Simulation summary

According to r²SCAN, GdUN2 (space group R-3m) has a formation energy of -1.66 eV atom⁻¹.
According to GGA-PBE, LiMn2SnSe4 (space group I-42m) has a mean atomic volume of 26.2 Å³ per atom.
According to HSE, wurtzite-stannite Li2CdGeS4 has a mean atomic volume of 21.4 Å³ per atom. When it is measured, the volume is 21.10 Å³/atom (296 K, diffraction).
At the r²SCAN level, CsCl-type LuCd shows a formation energy of -0.32 eV atom⁻¹.
According to r²SCAN, Rb6V11O28 (space group P1) has a formation energy of -2.56 eV atom⁻¹.
According to r2SCAN+rVV10, PbPdF6 (space group R-3) has a mean atomic volume of 14.7 Å³ per atom.
At the r²SCAN level, KCuH2 (space group Immm) shows a formation energy of -0.20 eV atom⁻¹.
According to r²SCAN, Heusler Fe2VGa has a G of 97 GPa and an elastic modulus (E) of 242 GPa.
At the r²SCAN level, SrCa4La2Hg (space group P4/mmm) shows a calculated bandgap of 0.00 eV.
At the GGA-PBE level, ZrBr (space group C2/m) shows a volumetric mass density of 5.38 g/cm^3, a decomposition energy ΔEd (compound minus competing phases) of 169 meV per atom, a cohesion energy of 4.63 eV atom⁻¹ and a DOS(EF) of 0.55 per eV per atom.
According to r2SCAN+rVV10, CsYHgSe3 (space group Cmcm) has a volumetric mass density of 5.91 g/cm^3, a decomposition energy ΔEd (compound minus competing phases) of -12 meV per atom and a cohesion energy of 3.79 eV atom⁻¹. As measured, it has a density of 5.954 g/cm³ (orthorhombic, calculated from X-ray cell).
At the r²SCAN level, Pr2Tc3O9 (space group P-3c1) shows a decomposition energy ΔEd (compound minus competing phases) of 33 meV per atom.
According to r2SCAN+rVV10, YBiO2I2 (space group P4mm) has a formation energy of -2.06 eV atom⁻¹.
At the r2SCAN+rVV10 level, Na2Fe2Se3S (space group C2) shows a calculated smallest direct gap of 1.36 eV.
At the HSE level, Rb4CuAlTe4 (space group I222) shows a calculated smallest direct gap of 2.78 eV.
According to r²SCAN, Ni4B3 (space group Pnma) has a G of 118 GPa and an elastic modulus (E) of 310 GPa.
At the r2SCAN+rVV10 level, TlIO3 (space group R3m) shows a volumetric mass density of 7.08 g/cm^3, a decomposition energy ΔEd (compound minus competing phases) of -3 meV per atom and a cohesion energy of 3.08 eV atom⁻¹. As measured, it has a density of 6.8 g/cm³ (trigonal).
At the GGA-PBEsol level, NaZnN (space group F-43m) shows a magnetization M of 0.00 μB per atom.
At the GGA-PBE level, NaPF6 (space group R-3) shows a G of 7.8 GPa and an elastic modulus (E) of 18 GPa.
At the r²SCAN level, Ti2V2C3P (space group P6_3/mmc) shows a magnetization M of 0.04 μB per atom.
At the GGA-PBE level, rocksalt YBi (space group Fm-3m) shows a mean atomic volume of 31.8 Å³ per atom.
According to r²SCAN, Y3NiAl3Si2 (space group P-62m) has a formation energy of -0.76 eV atom⁻¹.
According to r2SCAN+rVV10, Sr2BeP2 (space group P21/c) has a volumetric mass density of 3.59 g/cm^3 and a cohesion energy of 4.04 eV atom⁻¹.
According to r²SCAN, YPdAl (space group Pnma) has a formation energy of -0.92 eV atom⁻¹.